Computed values

TiRuO4 (P-421m, #113), -0.5% biaxial strain in the (100) plane by LDA -> cell volume per atom 10.1 Å3/atom
La2Ru3Fe3Si4 (P2/m, #10), -1% uniaxial strain along [010] by MACE-MPA-0 (machine-learned potential) -> cell volume per atom 16.1 Å3/atom
Zn3SSeTe (Imm2, #44) by Stillinger-Weber (force field) -> cell volume per atom 23.8 Å3/atom
TaVO5 (P21/m, #11) by GGA-PBEsol -> cell volume per atom 12.8 Å3/atom; vs experiment: TaVO5 (Pnma): volume = 16.19 Å³/atom (diffraction)
w-BN (P63mc, #186), -1.5% uniaxial strain along [11-20] by MACE-MPA-0 (machine-learned potential) -> cell volume per atom 5.8 Å3/atom; vs experiment: unstrained BN (F-43m): volume = 5.91 Å³/atom (diffraction)
AgMoO3 (Pm-3m, #221) by r²SCAN -> cell volume per atom 11.8 Å3/atom
cubic SrTiO3, +1.5% biaxial strain in the (001) plane by GGA-PBEsol -> cell volume per atom 12.0 Å3/atom; vs experiment: unstrained SrTiO3 (Pm-3m): volume = 11.85 Å³/atom (diffraction)
NaAg3Al (P6/mmm, #191) by r²SCAN -> cell volume per atom 19.3 Å3/atom
CuInSe2 (P-4m2) by GGA-PBEsol -> cell volume per atom 24.1 Å3/atom; vs experiment: CuInSe2 (I-42d): volume = 24.24 Å³/atom (diffraction)
Cu2GaAlSe4 (I-4), -1.5% uniaxial strain along [001] by GGA-PBE -> cell volume per atom 22.4 Å3/atom
InGaSSe (P-3m1, #164), +2.4% biaxial strain in the (0001) plane by PBE+D3(BJ) -> cell volume per atom 26.0 Å3/atom
Ge2Si3 (R3m, #160), +2.4% biaxial strain in the (0001) plane by Tersoff (force field) -> cell volume per atom 21.8 Å3/atom
Ag3AuCu2Sn2 (Amm2, #38), at 10 GPa by GGA-PBEsol -> cell volume per atom 15.7 Å3/atom
K2TaNbO6 (P4/mmm, #123) by GGA-PBE -> cell volume per atom 13.0 Å3/atom
cubic CdSe (F-43m, #216), -1% biaxial strain in the (001) plane by MACE-MPA-0 (machine-learned potential) -> cell volume per atom 30.1 Å3/atom; vs experiment: unstrained CdSe (P63mc): volume = 28.05 Å³/atom (diffraction)
Ag2ClBr (Imma), +2.4% biaxial strain in the (001) plane by GGA-PBE -> cell volume per atom 23.9 Å3/atom
NiCu (Pm-3m, #221) by LDA -> cell volume per atom 10.5 Å3/atom
wurtzite InN, -4.5% biaxial strain in the (10-10) plane by r²SCAN -> cell volume per atom 14.9 Å3/atom; vs experiment: unstrained InN (P63mc): volume = 15.39 Å³/atom (diffraction)
In3GaTe4 (I422, #97), +1.5% biaxial strain in the (001) plane by PET-MAD-S 1.6 (machine-learned potential) -> cell volume per atom 32.9 Å3/atom
Ge7Si (P3m1, #156) by GFN1-xTB (tight binding) -> cell volume per atom 24.0 Å3/atom
zincblende InP, +2% biaxial strain in the (001) plane by PET-OMat-S+D3(BJ) (machine-learned potential) -> cell volume per atom 26.0 Å3/atom; vs experiment: unstrained InP (F-43m): volume = 25.03 Å³/atom (diffraction)
KFeSe2 (C2/c), -0.75% biaxial strain in the (001) plane by SevenNet-0 (machine-learned potential) -> cell volume per atom 28.2 Å3/atom
SiO2 (C2, #5), -1% biaxial strain in the (001) plane by Tersoff (force field) -> cell volume per atom 18.5 Å3/atom; vs experiment: unstrained SiO2 (P3221): volume = 12.56 Å³/atom (298 K, diffraction)
Cs2RbTaO8 (I-42m, #121), +3% biaxial strain in the (001) plane by SevenNet-0 (machine-learned potential) -> cell volume per atom 20.0 Å3/atom
GeSi7 (R3m, #160), +3% uniaxial strain along [0001] by Tersoff (force field) -> cell volume per atom 20.7 Å3/atom
Ho7Cr4Sn13 (Pm, #6) by GGA-PBE -> cell volume per atom 24.7 Å3/atom
Tb2Cr6Fe6Ni5 (R-3m, #166) by GGA-PBE -> cell volume per atom 13.2 Å3/atom
InGa2Sb2As (I-4m2, #119) by PET-OMAD-S (machine-learned potential) -> cell volume per atom 28.4 Å3/atom
GaScSi2O7 (C2, #5) by MACE-MPA-0 (machine-learned potential) -> cell volume per atom 11.2 Å3/atom
InB2N2P (Amm2, #38) by rVV10 -> cell volume per atom 14.4 Å3/atom
In4GaAlSb6 (Cm, #8), +2% uniaxial strain along [100] by GGA-PBEsol -> cell volume per atom 32.9 Å3/atom
WN (P63/mmc, #194) by GGA-PBE -> cell volume per atom 10.3 Å3/atom; vs experiment: WN (P-6m2): volume = 10.23 Å³/atom (diffraction)